Computed values

r²SCAN run on bismuth telluride iodide [#156], geometry optimized at the r²SCAN-D4 level finished: ion-clamped dielectric constant = 10.1 [lab value: electronic permittivity = 19 (in the basal plane)]
vdW-DF2 run on lithium tetrahydroborate [#62] finished: theoretical band gap E_g = 7.08 eV
PBEsol run on baghdadite (Ca3ZrSi2O9) finished: ion-clamped dielectric constant = 3.36
LDA run on pyrite-type rhodium diselenide [#205] finished: enthalpy of formation = -0.48 eV per atom